Computed values

| formula | space group | case | experiment | theory | calculated band-gap energy [eV] |
|---|---|---|---|---|---|
| cubic zinc sulphide | - | sheared by +1.5% between the [110] and [001] axes | unstrained ZnS (sphalerite, F-43m): band gap 3.7 eV (0 K) | GW (G₀W₀@LDA) | 3.3 |
| Pd2Ni2GeSi3 | Pm | +4.5% shear strain between [010] and [100] | - | LDA | 0.0 |
| Cd3S2Te | C2/m | +1.5% shear strain between [010] and [100] | - | LAK | 0.0 |
| BiCl3 | - | sheet, -1.6% uniaxial strain in its plane, at right angles to a shortest lattice vector | - | LDA | 3.3 |
| InLiH2F2 | R3m | - | - | PW91 | 2.1 |
| kesterite Ag2ZnSiSe4 | - | +2% [100] uniaxial strain, lateral dimensions fixed | - | PBE0@PBE | 2.4 |
| GeSn2 | P-3m1 | under 4.5 GPa pressure | - | r2SCAN | 0.0 |
| ordered AlP0.25As0.75 | Pmm2 | - | - | HSE06@PBE | 2.0 |
| TaTiSe4 | P-6m2 | - | - | PBE+D3(BJ) | 0.0 |
| NbSnSe4 | P2/m | - | - | LDA | 0.0 |
| SiC (silicon carbide) | F-43m | at the lattice parameters of GeC | unstrained SiC (3C, F-43m): band gap 2.4 eV (300 K) | PBEsol+D3 | 1.4 |
| ordered InAs0.5Sb0.5 | P-4m2 | - | InAs0.5Sb0.5 (alloy, zinc blende, F-43m): band gap 0.11 eV (film, 5 K, magneto-infrared transmission) | PBEsol | 0.0 |
| HfPtS4 | P2/m | - | - | PBE0@PBE | 1.9 |
| ordered Sc0.75Al0.25N | P4/mmm | +1.2% uniaxial deformation along [110] | - | PBEsol | 0.0 |
| 1T-SnSSe | - | ε_biax = +0.5% in the (0001) plane | SnSSe (alloy, P-3m1): band gap 1.59 eV (nanostructure, diffuse reflectance) | PBE+D3(BJ)+SOC | 0.6 |
| LiH2OBr | Cmcm | - | - | HSE06@PBE | 5.8 |